How well do first-principles methods describe MgMn2O4 (I41/amd)?

### Volume
| source | value | notes |
|---|---|---|
| revTPSS | 10.92 Å³/atom | calculated |
| r2SCAN+U+rVV10 | 10.83 Å³/atom | calculated |
| r2SCAN meta-GGA | 10.85 Å³/atom | calculated |
| r2SCAN+rVV10 | 10.75 Å³/atom | calculated |
| PBE+U | 11.39 Å³/atom | calculated |
| DFT (PBE) | 11.19 Å³/atom | calculated |
| r2SCAN+U | 10.93 Å³/atom | calculated |
| experiment | 10.88 Å³/atom | diffraction |